Simulation summary

crystal & symmetry & functional & formation enthalpy [eV per atom] & measured \\
\hline
C16 Zr2Ni & I4/mcm & LAK & -0.24 & formation enthalpy = -93.61 kJ/mol (298 K, direct synthesis calorimetry) \\